{"compound": "Au₈ZnAl₂", "space_group": "P1̄", "system": "(100) surface plane, 9.0 Å film", "method": "r2SCAN meta-GGA", "average nearest-neighbor distance [Å]": 2.551, "slab thickness d between the centres of the outermost atoms [Å]": 7.144, "min. internuclear distance [Å]": 2.520}
{"compound": "MnRuRhSi", "space_group": "F4̄3m", "method": "PET-OMat-S (machine-learned potential)", "volume per atom [Å3/atom]": 13.1}
{"compound": "Fe₂Nb₂O₇", "space_group": "C2/m", "system": "(010) surface plane, 8.1 Å film", "method": "MVS", "maximum site-projected spin moment [μ_B]": 3.639}
{"compound": "ScHf₄N₄", "space_group": "I4/m", "system": "neutral vacant scandium site, 36-atom cell", "method": "HSE06 hybrid DFT", "DOS near E_F (about ±0.4 eV) [states/eV per atom]": 0.256}
{"compound": "Mg5Rh2Pt", "space_group": "Pbam", "method": "HISS", "DOS near E_F (about ±0.4 eV) [states/eV per atom]": 0.298}
{"compound": "Ba₂Nb₅O₉", "space_group": "P4/mmm", "system": "hafnium dopant on a niobium site (4-fold site), 10% Hf", "method": "r2SCAN+SOC", "DOS near E_F (about ±0.4 eV) [states/eV per atom]": 0.210}
{"compound": "Co₂AuAgSn₄", "space_group": "C2/m", "method": "r2SCAN meta-GGA", "Debye temperature derived from elastic moduli [K]": 261.6}
{"compound": "Pd₇Cu₃", "space_group": "C2/m", "system": "neutral vacant palladium site (site 2 of 4), 30-atom cell", "method": "r2SCAN meta-GGA", "average outward breathing displacement of the defect's nearest neighbours [Å]": -0.044, "largest atomic shift in the host crystal [Å]": 0.119}
{"compound": "NiCuAl₂", "space_group": "Fm3̄m", "method": "HISS", "computed band gap [eV]": 0.00}
{"compound": "Fe₅Ni₄", "space_group": "I4/mmm", "system": "manganese dopant on an iron site (next to 4 Fe and 8 Ni), 1 in 15", "method": "DFT (PBEsol)", "ΔE_sub [eV]": 0.44}
{"compound": "Mg₂Cd₃S₃Se₂", "space_group": "R3m", "method": "DFT (PBEsol)", "volume per atom [Å3/atom]": 25.2}
{"compound": "CoCu₂Al₄", "space_group": "Cm", "system": "(010) surface plane, 4.1 Å film", "method": "HISS", "remark": "doubtful", "spin polarization P close to the Fermi level [%]": 26.54}
{"compound": "MgCo₄Ga₃", "space_group": "R3̄m", "system": "(112̄0) surface plane, 6.1 Å film", "method": "r2SCAN meta-GGA", "remark": "doubtful", "E_surf [J/m^2]": 1.61}
{"compound": "ordered Sr₄.₅Ca₀.₅Si₃", "space_group": "C2/m", "system": "neutral silicon self-interstitial, 32-atom cell, from the pure elements", "method": "HSE06 hybrid DFT", "remark": "doubtful: it includes the strain energy of another functional's geometry", "energy of formation [eV]": 1.22}
{"compound": "DyNi₂P₂", "space_group": "I4/mmm", "system": "(100) surface plane, 3.8 Å film", "method": "r2SCAN meta-GGA", "remark": "doubtful: the cell isn't fully relaxed", "E_surf [J/m^2]": 1.48}
{"compound": "Cu₂HgSnS₄", "space_group": "I4̄2m", "system": "palladium dopant on a copper site, 1 in 10", "method": "HSE06 hybrid DFT", "computed maximum gap around the Fermi energy [eV]": 0.282, "computed energy separation between the highest filled and lowest empty states [eV]": 0.000, "observed": "undoped Cu2HgSnS4 (I-42m): band gap = 0.9 eV (powder, diffuse reflectance)"}